DFT results

Pd5Al2 (C2/c) | MGGAC | theoretical band gap 0.00 eV
V3PO7 (R3m), uud spin arrangement | DFT-PBEsol | largest spin moment on one atom 1.718 μB | energy relative to the parallel start 59.10 meV per V atom
SnInBiTe4, sheet, +1% uniaxial strain along a shortest lattice vector | HSEsol | theoretical smallest direct gap 1.406 eV | energy relative to the unstrained cell -3.053 meV/atom | uniaxial stress, positive in tension -0.332 N/m
RuNi4Al5 (P4/mmm) | DFT-PBEsol | volume 12.1 Å³ per atom
Ti5Co2 (C2/c), under 10 GPa | DFT-r2SCAN (remark: doubtful: the cell's symmetry or starting geometry may have kept it from a lower structure) | lattice constant a 13.24 Å | lattice constant b 5.552 Å | lattice constant c 5.396 Å | density 5.983 g/cm³ | mean distance to the nearest neighbour 2.280 Å | shortest distance from Ti to its first shell of neighbours 2.172 Å
Ca2TeF2 (P-3m1), (11-20) in-plane biaxial strain of -1.5%, no out-of-plane cell relaxation | DFT-HSE06 | mean distance to the nearest neighbour 2.419 Å | shortest distance from F to its first shell of neighbours 2.255 Å | longest distance from F to its first shell of neighbours 2.522 Å
As2S2Te (I4/mmm), at the lattice parameters of Sb2S2Te | DFT (LDA) | density of states within about 0.2 eV of the Fermi level 0.474 states/eV per atom
Al4PNSb2 (I-42m) | DFT-PBEsol | density of states within about 0.4 eV of the Fermi level 0.141 states/eV per atom
Ag2CuInS4 (I-42m), biaxial ε∥ = +1.6%, (001) plane | DFT-HSE06 | theoretical band gap 0.00 eV
anatase-type SnO2 | DD-PBE0 | theoretical smallest direct gap 4.415 eV; vs experimental value: SnO2 (P42/mnm): band gap 3.6 eV (300 K, optical)
NbMoAl6 (P4/mmm), uniaxially strained by -1.5% along [001] | DFT-HSE06 | theoretical band gap 0.00 eV
TaHf7N4 (P3m1), biaxial ε∥ = +1.6%, (0001) plane | DFT-r2SCAN | lattice constant a 3.252 Å | lattice constant c 20.33 Å | density 13.25 g/cm³ | mean distance to the nearest neighbour 2.259 Å | shortest distance from N to its first shell of neighbours 2.225 Å | longest distance from N to its first shell of neighbours 2.284 Å